First-principles data

## Cs2SnGeBr6 (P4/mmm)
MACE-MPA-0 (machine-learned potential) results
V/N: 38 Å3/atom

## Sn5GeSi2 (Cm)
DFT-PBE results
V/N: 31 Å3/atom

## titanium(IV) sulfide (P6_3/mmc, #194), -0.5% strain applied along the [0001] axis
DFT (LDA) results
V/N: 18 Å3/atom
experiment: unstrained TiS2 (C2/m): volume = 39.12 Å³/atom (diffraction)

## WMoSeTe3 (P3m1)
rev-vdW-DF2 results
V/N: 24 Å3/atom

## ordered In0.75Sc0.25N (R3m, #160)
DFT-r2SCAN results
V/N: 15 Å3/atom

## ordered Hf0.4Zr0.6N (C2/m, #12)
DFT-PBEsol results
V/N: 12 Å3/atom

## Ga3Zn intermetallic (Pm-3m, #221)
DFT-PBE results
V/N: 18 Å3/atom

## Ca3SiSe (P3m1, #156)
DFT-PBEsol results
V/N: 28 Å3/atom

## rock-salt strontia
PET-OMAD-S (machine-learned potential) results
V/N: 17 Å3/atom
experiment: volume = 17.01 Å³/atom (diffraction)

## Pb2BiTaO6 (Amm2), +0.8% biaxial strain in the (001) plane
SevenNet-0 (machine-learned potential) results
V/N: 18 Å3/atom

## T2-phase sodium niobium oxide
DFT-PBEsol results
V/N: 12 Å3/atom
experiment: NaNbO3 (Pbcm): volume = 11.88 Å³/atom (diffraction)

## ordered Ga0.5Al1.5O3 (R-3, #148)
DFT (LDA) results
V/N: 9 Å3/atom

## In4GaP4As (Imm2, #44)
DFT (LDA) results
V/N: 24 Å3/atom

## ordered Ge0.75Si0.25 (P3m1, #156)
DFT (LDA) results
V/N: 21 Å3/atom

## coesite (silicon dioxide) (C2/c, #15)
PET-OMat-S (machine-learned potential) results
V/N: 12 Å3/atom
experiment: volume = 12.71 Å³/atom (diffraction)

## Y3Sc2InSb6 (P3m1)
DFT-PBEsol results
V/N: 27 Å3/atom

## ordered NiAs0.5Sb0.5 (P-6m2, #187), under 8 GPa pressure
SevenNet-l3i5 (machine-learned potential) results
V/N: 15 Å3/atom

## lead tin selenide PbSn4Se5 (I4/mmm, #139)
LAK results
V/N: 30 Å3/atom

## ordered Sn0.125Si0.375Ge0.5 (Amm2, #38)
MS2 results
V/N: 23 Å3/atom

## LaAuO2 (R-3m), at 10 GPa
DFT-PBEsol results
V/N: 17 Å3/atom

## alpha-quartz germanium oxide (P3_221, #154)
DFT-PBEsol results
V/N: 14 Å3/atom
experiment: volume = 13.53 Å³/atom (diffraction)

## ordered ZnS0.5Se0.5 (Pmn2_1, #31)
revPBE results
V/N: 23 Å3/atom

## magnesium cadmium zinc telluride MgCdZn2Te4 (Pm, #6)
PET-OMAD-S+D3(BJ) (machine-learned potential) results
V/N: 30 Å3/atom

## rock-salt tin monotelluride, ε_biax = -1% in the (110) plane
PET-MAD-S 1.6 (machine-learned potential) results
V/N: 32 Å3/atom
experiment: unstrained SnTe (Fm-3m): volume = 31.11 Å³/atom (diffraction)

## ilmenite cadmium titanium oxide (R-3, #148), ε_biax = -1% in the (0001) plane
DFT (LDA) results
V/N: 11 Å3/atom
experiment: unstrained CdTiO3 (R-3): volume = 11.85 Å³/atom (diffraction)

## Fe4Co3Ni intermetallic (P4/mmm, #123), +1.5% strain applied along the [110] axis
DFT-PBE results
V/N: 12 Å3/atom

## HfPtSi2 (Pmn21)
DFT-PBEsol results
V/N: 15 Å3/atom

## Nd12Fe2Cd2In intermetallic (I4/mmm, #139)
DFT-PBE results
V/N: 30 Å3/atom

## Mg3ZnS4 (Pm-3m)
PET-OMat-S (machine-learned potential) results
V/N: 18 Å3/atom

## antimony(III) sulfide (C2/m, #12), ε_biax = +1.5% in the (001) plane
vdW-DF-C09 results
V/N: 23 Å3/atom
experiment: unstrained Sb2S3 (Pnma): volume = 24.25 Å³/atom (173 K, diffraction)

## InGa3PSb3 (R3m)
DFT-PBE results
V/N: 29 Å3/atom

## Cs2Au2I3Cl3 (Fmm2, #42)
PET-OMAD-S+D3(BJ) (machine-learned potential) results
V/N: 32 Å3/atom